DFT results

* Al5PSb4 (I-4), at 3 GPa: CAM-B3LYP calculated band gap 4.29 eV
* C16H24B2P2 (P-1, no. 2): r²SCAN+D3(BJ) electron effective mass 2.12 electron masses
* MgCu2WN4 (I-42m): BLYP density of states within about 0.2 eV of the Fermi level 0.671 states/eV per atom
* Sr2PdAg intermetallic (P2_1/m, no. 11): vdW-DF3-opt1 density of states within about 0.2 eV of the Fermi level 0.502 states/eV per atom
* In2CaPo4 (I422, no. 97): r²SCAN density 7.074 g/cm³, mean distance to the nearest neighbour 3.009 Å, lattice constant a 8.464 Å, lattice constant c 7.245 Å, mean distance from the In site to its 4 nearest neighbours 2.916 Å
* ordered Hf0.5Zr0.5Se3 (Pm, no. 6): r²SCAN+D3(BJ) volume 23.7 Å³ per atom
* Zr4In2AlGa (Cmmm), -1% biaxial strain in the (001) plane: GGA-PBEsol (remark: doubtful: the average over energy may be far from the value at the Fermi level itself, and can even change the other way) density of states within about 0.4 eV of the Fermi level 0.666 states/eV per atom
* SbCl5 (P2_1/c, no. 14), 1 GPa: rVV10 (remark: without LO-TO splitting) highest zone-center phonon 353 cm⁻¹
* cadmium mercury zinc telluride (Cd2HgZnTe4) (Cm, no. 8), [001]–[010] shear strain: +3%: r²SCAN hole mass (harmonic mean over directions) 0.161 m_e, energy relative to the unstrained cell 1.699 meV/atom, shear stress 0.540 GPa
* barium indium oxide (Ba3In2O6) (I4/mmm, no. 139), uniaxial [100] strain of +1.5%: GGA-PBEsol electron effective mass 0.31 electron masses
* manganese iron germanide (MnFe6Ge6) (P6/mmm, no. 191), uniaxial [11-20] strain of -2%: PBEsol+DMFT largest lasting moment of a d shell in the paramagnet 3.624 μB, largest instantaneous moment of a d shell 3.752 μB
* C12H16CdN2S8 (C2/m, no. 12), under biaxial strain of -1.6% in the (010) plane: r²SCAN+D3(BJ) longest distance from N to its first shell of neighbours 1.341 Å, strain normal to the (010) plane 2.315 %
* calcium manganese sulfide (Ca2MnS3) (P-3m1, no. 164): r²SCAN (remark: not the ground state) bulk modulus 69 GPa
* MgCu2GeTe4 (I-4, no. 82): GGA-PBEsol formation energy -0.22 eV per atom
* zinc manganese fluoride (ZnMnF6) (P312, no. 149): MACE-MPA-0 (machine-learned potential) shear modulus (Hill average) 32.63 GPa, Young's modulus (Hill average) 83.01 GPa, elastic constant C11 93.13 GPa, elastic constant C12 38.69 GPa, elastic constant C13 42.15 GPa, elastic constant C33 117.7 GPa
* ordered Hg0.4Cd0.6Se (R3m, no. 160): r²SCAN volume 29.3 Å³ per atom
* C20H14F4O4 (P-1, no. 2), 2 GPa: r²SCAN+rVV10 calculated band gap 2.54 eV
* Hf3Ga5 (Pmmm): SevenNet-l3i5 (machine-learned potential) volume 18.0 Å³ per atom
* manganese zinc tungsten oxide (MnZn2WO6) (P1, no. 1), 120° spin spiral: HSE largest spin moment on one atom 4.506 μB, energy relative to the parallel start -8.270 meV per Mn atom
* barium zinc oxide (BaZnO2) (P3_121, no. 152), uniaxial [0001] strain of +2%: r²SCAN volume 16.9 Å³ per atom; vs experimental value: unstrained BaZnO2 (P3121): volume = 16.84 Å³/atom (diffraction)
* ScBi3Ru2O9 (C2/m), at 15 GPa: r²SCAN magnetic moment 0.15 μB per atom
* Ba2Cu2MnO2Se2 (I4/mmm): HSE magnetic moment 0.55 μB per atom
* perovskite CdCsF3: r²SCAN+rVV10 calculated band gap 4.07 eV
* Rh3AgCu4 intermetallic (P2/m, no. 10): GGA-PBEsol formation energy 0.11 eV per atom